Computed values

Measurements on GeBi2Te4 (R-3m) find a volume of 29.61 Å³/atom (diffraction). According to GGA-PBEsol, GeBi2Te4 (I-4m2) has a V/N of 32.4 A^3/atom.
According to GGA-PBE, Mo2Ru2CP3 (P3m1) (+1.5% biaxial strain in the (0001) plane) has a V/N of 13.5 A^3/atom.
At the GGA-PBEsol level, MgSnO2 (No. 11) (-1% strain applied along the [010] axis) shows an average electron effective mass of 0.63 m_e.
According to GGA-PBE, Ru7Rh3 (No. 156) (remark: doubtful: it includes the strain energy of another functional's geometry) has a ΔHf of 0.02 eV per atom.
According to GGA-PBE, CsCl-type HfOs (-2% (111) biaxial strain) has a frequency of the lowest Γ-point optical mode (negative values denote imaginary frequencies) of 146.7 cm^-1.
When LiBr (Fm-3m) is measured, the volume is 20.81 Å³/atom (diffraction). At the PBE+D3(BJ) level, rock-salt lithium bromide shows a V/N of 19.5 A^3/atom.
At the vdW-DF-C09 level, ZrSi4CGe4 (No. 44) shows a density of states N(E) averaged over approximately EF ± 0.2 eV of 0.293 states/eV per atom.
According to GGA-PBEsol, GeSiO4 (No. 20) (sheared by +2.4% between the [010] and [100] axes) has a computed energy band gap of 3.98 eV.
According to EAM (force field), CoCuAl2 (No. 123) has a frequency of the lowest Γ-point optical mode (negative values denote imaginary frequencies) of -53.83 cm^-1.
According to PBE+D3(BJ), Ge3Sn8C3 (No. 8) has a computed energy band gap of 0.00 eV.
At the DFT-LDA level, PtAgCu (No. 44) (3 GPa) shows a V/N of 13.8 A^3/atom.
When AuSn2 (Pbca) is measured, the density is 10.168 g/cm³ (296.9 K, specific gravity of alloy at this composition). According to GGA-PBEsol, AuSn2 (No. 139) has an a-axis lattice constant of 3.263 Å, a c-axis length of 12.92 Å, a mass density of 10.49 g cm⁻³, an average nearest-neighbor distance of 2.982 Å, a shortest bond length from Au to its first coordination sphere of 2.982 Å and a longest Au bond length in the first coordination shell of 3.263 Å.